DFT results

[DFT-PBEsol] B2 LiMg (space group Pm-3m): Poisson's ratio from the Hill-averaged bulk and shear moduli = 0.230, isotropic aggregate V_P = 6.168 km/s, aggregate shear-wave velocity V_S = 3.652 km/s, Debye temperature from elastic constants = 443.8 K
[DFT-PBE] rock-salt HfN (space group No. 225): Poisson's ratio from the Hill-averaged bulk and shear moduli = 0.255, isotropic aggregate V_P = 5.887 km/s, aggregate shear-wave velocity V_S = 3.374 km/s, Debye temperature from elastic constants = 490.8 K [observed: Poisson's ratio 0.28 (sound velocity), Debye temperature 291 K (NaCl type, 298 K, diffraction, X-ray Debye-Waller factors)]